Calculated properties

formula  symmetry  system  theory  calculated Eg (direct) [eV]  lab value
Al5P4As  Imm2, no. 44  -  SCAN  1.750  -
hexagonal delafossite CuScO2 (11-20) surface  -  slab thickness = 8.1 Å  r2SCAN+D3(BJ)  2.456  bulk CuScO2 (3-layer polytype, R-3m): optical gap 3.88 eV (powder, UV-vis absorption spectra)
GaInSeTe  P3m1, no. 156  ultrathin sheet, 3-layer  DFT (LDA)  0.235  -
barium orthostannate (Ba2SnO4)  I4/mmm, no. 139  (001) facet, slab thickness = 6.7 Å  HSE06@PBE  3.695  -
AlGaO3 (11-20) surface  R3c, no. 161  slab thickness = 4.9 Å  DFT-PBE  1.954  AlGaO3 (alloy, R-3c): band gap 6.45 eV (film, XPS energy-loss onset)
HfSSe  P21/m  -  HSE06@PBE  1.716  -
HgNa2O2 (110) surface  I4/mmm, no. 139  slab thickness = 7.4 Å  HSE06@PBE  3.440  -
H4NBr  P-43m, no. 215  -  PBE0@PBE  6.231  -
2H-silicon carbide (10-10) surface  -  13.4 Å slab, dangling bonds saturated with H  DFT-r2SCAN  3.394  bulk SiC (3C, F-43m): smallest direct gap 6.0 eV (298 K)
HgCd2SeTe2 (11-20) surface  P3m1, no. 156  slab thickness = 6.8 Å  DFT (LDA)  1.031  -
Ga3P2As (010) surface  Imm2, no. 44  slab thickness = 11.8 Å  DFT-PBE  1.313  -
alpha-Ga2O3  R-3c  (0001) surface, 9.0 Å film  DFT-PBEsol  2.959  bulk Ga2O3 (corundum, R-3c): smallest direct gap 5.32 eV
Al2SeS  R3m, no. 160  ultrathin sheet, 4-layer  r2SCAN+D3(BJ)  2.814  -
Ga5P2As3  Imm2  (100) surface, 5.9 Å film  HSE06@PBE  1.177  bulk GaAs0.6P0.4 (alloy, F-43m): band gap 1.91 eV (300 K)
α-germanium monotelluride  -  -  HSEsol  0.754  -
Cs2Pt3S2Se2  Fmm2  -  PBE0@PBE  3.235  -